First-principles data

Formula	Symmetry	System	Theory	Result	measured
ThSi2-type yttrium disilicide	-	+0.5% biaxial strain in the (110) plane	r²SCAN	average volume per atom 19.3 Å^3/atom	unstrained YSi2 (P6/mmm): volume = 17.53 Å³/atom (diffraction)
arsenic(III) selenide (As2Se3)	C2/m	at 4.5 GPa	HSE06+D3	a-axis length 12.86 Å; unit-cell parameter b 3.657 Å; c lattice constant 9.047 Å; density 6.067 g/cm^3; average distance from each atom to its closest neighbor 2.472 Å; min. Se–1NN distance 2.414 Å	As2Se3 (C2/m): a = 13.37, b = 3.73, c = 9.31 Å (powder, diffraction, on the paper's own axes); As2Se3 (amorphous, glass) at ambient pressure: density = 4.69 g/cm³